{"compound": "HfZr₂O₆", "space_group": "P-3m1", "method": "rSCAN", "calculated direct band gap [eV]": 4.250}
{"compound": "SiSn", "space_group": "I-4m2", "method": "r2SCAN", "heat of formation [eV per atom]": 0.47}
{"compound": "ordered W₀.₅Mo₀.₅Se₀.₂₅Te₁.₇₅", "space_group": "Pm", "system": "-1% biaxial strain in the (001) plane", "method": "PBE+D3(BJ)", "V/N [A^3/atom]": 24.0}
{"compound": "WNb₂", "space_group": "P-3m1", "system": "+0.5% biaxial strain in the (0001) plane", "method": "PBE", "strain component in the direction normal to (0001) [%]": -0.795}
{"compound": "Li2GeMoO6", "space_group": "R-3", "system": "at 6 GPa", "method": "PBEsol", "reciprocal of the direction-averaged inverse hole effective mass [m₀]": 1.816}
{"compound": "CaCu5-type LaCo₅", "space_group": "P6/mmm", "system": "+1% biaxial strain in the (0001) plane", "method": "PBE", "net magnetization [μB per atom]": 1.15, "expt.": "unstrained LaCo5 (CaCu5 type, P6/mmm): saturation moment per atom 1.18 μB (4.2 K)"}
{"compound": "ordered Sn₀.₅Ge₀.₅Se₀.₅Te₀.₅", "system": "nanosheet, +3% uniaxial strain along a shortest lattice vector", "method": "rev-vdW-DF2", "calculated bandgap [eV]": 0.76}
{"compound": "AlB₇As₈", "space_group": "Pmm2", "method": "PET-MAD-S 1.6+D3(BJ) (machine-learned potential)", "V/N [A^3/atom]": 19.0}
{"compound": "Fe₆GaBi", "space_group": "P-6m2", "system": "spins alternating (0001) planes", "method": "PBEsol", "mass per unit volume [g/cm^3]": 10.01, "mean nearest-neighbor separation [Å]": 2.497}
{"compound": "ordered PbS₀.₉Se₀.₁", "space_group": "C2/m", "method": "r2SCAN", "minimum first-shell distance around S [Å]": 2.954, "longest S–neighbour distance in the first coordination sphere [Å]": 3.023}
{"compound": "CdSnZnO₃", "space_group": "P4mm", "method": "LDA", "heat of formation [eV per atom]": -1.34}
{"compound": "InAl2GaPAs3", "space_group": "Pm", "system": "+0.5% biaxial strain in the (001) plane", "method": "RPBE", "remark": "doubtful", "electron effective mass [m₀]": 0.10}
{"compound": "ordered ZrS₀.₅Se₀.₇₅Te₀.₇₅", "space_group": "P3m1", "method": "MACE-MPA-0 (machine-learned potential)", "remark": "doubtful: it includes the strain energy of another functional's geometry", "heat of formation [eV per atom]": -1.10}
{"compound": "ZrSi₅N₈", "space_group": "F-43m", "method": "PET-OMAD-S (machine-learned potential)", "heat of formation [eV per atom]": -1.08}
{"compound": "MnO₂", "space_group": "P4₂nm", "system": "+1% biaxial strain in the (001) plane", "method": "PBE", "V/N [A^3/atom]": 9.5, "expt.": "unstrained MnO2 (P42/mnm): volume 9.30 Å³/atom (diffraction)"}
{"compound": "HfPtSi", "space_group": "F-43m", "system": "+1% biaxial strain in the (110) plane", "method": "GW (G₀W₀@PBE)", "calculated bandgap [eV]": 1.49}
{"compound": "delafossite CuInO2", "space_group": "R-3m", "system": "-0.8% biaxial strain in the (11-20) plane", "method": "SevenNet-l3i5 (machine-learned potential)", "strain energy [meV per atom]": 1.380, "avg. in-plane stress (+ = tension) [GPa]": -1.957}
{"compound": "InGaNAs", "space_group": "Pm", "method": "PBE", "a-axis length [Å]": 6.595, "unit cell dimension b [Å]": 3.761, "c [Å]": 12.82, "mass per unit volume [g/cm^3]": 5.802, "mean nearest-neighbor separation [Å]": 2.186, "angle between the a and c axes of the conventional cell [°]": 100.2}
{"compound": "TaMoW₂", "space_group": "Pmmm", "method": "r2SCAN", "mass per unit volume [g/cm^3]": 16.41, "mean nearest-neighbor separation [Å]": 2.760, "a-axis length [Å]": 3.196, "unit cell dimension b [Å]": 4.500, "c [Å]": 4.537, "mean bond length between the Mo site and its 8 nearest neighbours [Å]": 2.767}
{"compound": "HfZr₂Se₆", "space_group": "P-3m1", "method": "LDA", "heat of formation [eV per atom]": -1.04}
{"compound": "Pb2SnI6", "space_group": "P-3m1", "method": "r2SCAN+rVV10", "V/N [A^3/atom]": 41.8}
{"compound": "ordered CdS₀.₆Se₀.₄", "space_group": "Cm", "system": "-3% biaxial strain in the (001) plane", "method": "Stillinger-Weber (force field)", "strain energy [meV per atom]": 18.19, "avg. in-plane stress (+ = tension) [GPa]": -3.820}
{"compound": "ordered AlSe₀.₂₅S₀.₇₅", "space_group": "Pm", "method": "PBEsol", "reciprocal of the direction-averaged inverse hole effective mass [m₀]": 0.853, "shear modulus (VRH average) [GPa]": 15.08, "E_Hill [GPa]": 38.91, "Hill-averaged Poisson ratio": 0.290, "longitudinal wave velocity of the polycrystalline aggregate [km/s]": 4.513}
{"compound": "ordered Ga₁.₅In₀.₅O₃", "space_group": "R3", "method": "PBE", "mass per unit volume [g/cm^3]": 6.435, "mean nearest-neighbor separation [Å]": 1.978, "a-axis length [Å]": 5.197, "c [Å]": 13.90, "mean bond length between the In site and its 6 nearest neighbours [Å]": 2.201}